DFT results

* LaNiO2 (C2/m), double counting: following, bands: r2scan, kelvin: 600: r²SCAN+DMFT at 600 K, paramagnetic largest PM-state long-lived site magnetic moment along one axis calculated with DMFT 1.03 Bohr magnetons, maximum DMFT instantaneous local moment √⟨m_z²⟩ 1.17 Bohr magnetons
* orthorhombic Na2Se2O7 (Pnma, no. 62): HSE V/N 17.2 Å3/atom
* MgRu2O5 (C2/m): r²SCAN V/N 10.3 Å3/atom
* monoclinic MgNi3Fe5Cr3O16 (Cm, no. 8): r²SCAN formation energy from the elements -1.93 eV/atom
* monoclinic Zn2MnSnO6 (Pc, no. 7): r²SCAN+U+rVV10 net spin moment 0.00 μB per atom
* tetragonal MgScGaO4 (P4122, no. 91): r²SCAN+U ρ_calc 4.33 g/cc
* triclinic Ni6Pt5 (P1, no. 1): r²SCAN net spin moment 0.63 μB per atom
* orthorhombic MgV3Si2O8 (Cmcm, no. 63): the RPA on the spins' coupling (on r²SCAN+U's orbitals) E_AFM − EFM (RPA) -277 meV per magnetic atom
* tetragonal cobalt orthogermanate (I-42d, no. 122): r²SCAN V/N 12.1 Å3/atom
* monoclinic CsRbTl2Fe2Cr2V2O10(PO4)2 (P21/m, no. 11): r²SCAN+U net spin moment 0.00 μB per atom
* monoclinic AlMo5O9 (P2/c, no. 13): r²SCAN+U maximum local moment m_max 1.68 Bohr magnetons, magnetic polarization J 0.00 T
* triclinic Mn2Au3Sb3 (P1, no. 1): r²SCAN+rVV10 net spin moment 0.00 μB per atom
* tetragonal Ba2Sr2MnFeTaWO12 (P-4, no. 81): r²SCAN maximum local moment m_max 3.95 Bohr magnetons, magnetic polarization J 0.00 T, E(lowest non-FM order) − E(FM) -16 meV per magnetic atom
* La7V8O24 (P1): r²SCAN bulk modulus B 185 GPa
* Na2CuCoF7 (C2/c): r²SCAN+U E(lowest non-FM order) − E(FM) -37 meV per magnetic atom
* monoclinic SrCoSb2S5 (P21/c, no. 14): r²SCAN maximum local moment m_max 2.31 Bohr magnetons, magnetic polarization J 0.00 T, E(lowest non-FM order) − E(FM) -61 meV per magnetic atom
* beta-Fe2O(PO4): r²SCAN+U maximum local moment m_max 3.79 Bohr magnetons, magnetic polarization J 0.00 T, E(lowest non-FM order) − E(FM) -58 meV per magnetic atom [observed: Fe2O(PO4) (Pnma): ordered moment = 4.22 μB (for Fe, the larger of two iron sites, at 12.1 K)]
* Ba5Ti4Ge(BO3)10 (R-3): HSE computed bandgap energy 4.37 eV
* Ni2AlSi (Fm-3m): r²SCAN elastic shear modulus 68.4 GPa, Young's modulus 184 GPa
* orthorhombic FeGeS2 (C222, no. 21): r²SCAN+rVV10 maximum local moment m_max 3.13 Bohr magnetons, magnetic polarization J 0.00 T, E(lowest non-FM order) − E(FM) -200 meV per magnetic atom
* ScNi2Al2Si (P6/mmm): r²SCAN net spin moment 0.00 μB per atom
* orthorhombic lutetium nickelate (Cmc21, no. 36): r²SCAN maximum local moment m_max 0.89 Bohr magnetons, magnetic polarization J 0.00 T, E(lowest non-FM order) − E(FM) -40 meV per magnetic atom [observed: LuNiO3 (monoclinic P21/n, P21/c): ordered moment = 1.4 μB (for Ni, larger-moment Ni site, charge-ordered)]
* erbium cobaltite perovskite (112), no spin: r²SCAN+rVV10 (remark: 4f levels left out) valence band maximum below the vacuum level 5.74 eV
* WMoRe4C4 (P-6m2): r²SCAN V/N 11.1 Å3/atom
* triclinic NaAuNb4Br4F24 (P-1, no. 2): HSE computed bandgap energy 1.86 eV
* hexagonal Co2NiIr3 (11-21) (P-62m, no. 189): r²SCAN surface energy γ 2.56 J/m^2
* rhombohedral Zn3MoO6 (R3, no. 146): r²SCAN computed bandgap energy 2.09 eV
* monoclinic Co2Hf2NbN5 (Cm, no. 8): r²SCAN V/N 10.9 Å3/atom
* orthorhombic Ge2NbO6 (Cmcm, no. 63): r²SCAN V/N 10.1 Å3/atom
* triclinic RuV2O5 (P-1, no. 2): HSE computed direct band gap 1.19 eV, ρ_calc 5.88 g/cc
* monoclinic PdScTe3 (Cm, no. 8): r²SCAN+rVV10 formation energy from the elements -0.88 eV/atom
* orthorhombic Ba2Fe3IrAs4 (C222, no. 21), double counting: fixed, bands: r2scan, kelvin: 600: r²SCAN+DMFT at 600 K with a fixed double counting, paramagnetic charge gap of the paramagnetic DMFT solution 0.0 eV, m*/m_band (DMFT) 1.37, electronic specific heat coefficient γ per formula unit from dynamical mean-field theory 11.8 mJ/(mol K²), largest PM-state long-lived site magnetic moment along one axis calculated with DMFT 0.32 Bohr magnetons, maximum DMFT instantaneous local moment √⟨m_z²⟩ 1.80 Bohr magnetons